Simulation summary

L21 Ru$_2$VGe | optB86b-vdW | lattice constant a: 5.989 Å
indium fluoride [R$\bar{3}$c, #167] | HSE06 | volume: 16.4 Å³ per atom [measured: volume = 15.19 Å³/atom (diffraction)]
Na$_2$Ta$_4$O$_{11}$ [R$\bar{3}$c, #167] | HSEsol | calculated least direct gap: 5.21 eV [measured: smallest direct gap = 4.5 eV (powder, UV-vis diffuse reflectance)]
Cs2HgCl4 [Pnma] | r2SCANh (remark: from a calculation that gave no moduli) | elastic constant C11: 32.1 GPa | elastic constant C12: 7.6 GPa | elastic constant C13: 6.6 GPa | elastic constant C33: 11.4 GPa | elastic constant C44: 0.2 GPa | elastic constant C66: 1.9 GPa
CdI2-type manganese(II) iodide | HSE06+D3 (remark: D3 may have made this false) | calculated least direct gap: 3.63 eV [measured: MnI2 (P-3m1): band gap = 4.4 eV (film, 1 layer, scanning tunnelling microscopy and spectroscopy)]
antifluorite sodium sulfide [Fm$\bar{3}$m, #225] | rev-vdW-DF2 | volume: 23.1 Å³ per atom [measured: volume = 23.39 Å³/atom (diffraction)]
orthorhombic palladium disulfide | vdW-DF-cx | volume: 18.5 Å³ per atom [measured: volume = 18.99 Å³/atom (diffraction)]
RbInS$_2$ [C2/c, #15] | MS2 | lattice constant a: 11.164 Å | lattice constant b: 11.164 Å | lattice constant c: 15.645 Å | cell angle β: 100.29 degrees [measured: a = 11.065, b = 11.064, c = 15.58 Å (single crystal, 153 K, single-crystal X-ray diffraction, on the paper's own axes)]
rock-salt calcium sulfide | optB88-vdW | lattice constant a: 5.672 Å [measured: a = 5.69 Å (cubic)]
Tl4Nb2S11 [P-1] | rev-vdW-DF2 | volume: 25.7 Å³ per atom [measured: volume = 25.44 Å³/atom (diffraction)]
zinc-blende ZnS | r2SCANh | static dielectric constant: 8.3 [measured: static permittivity = 8.9 (300 K, oscillator fit to infrared reflectivity)]
titanium nitride | rVV10 (remark: the same as its TO mode, since it is a metal in this method) | LO phonon at Γ: 496 cm⁻¹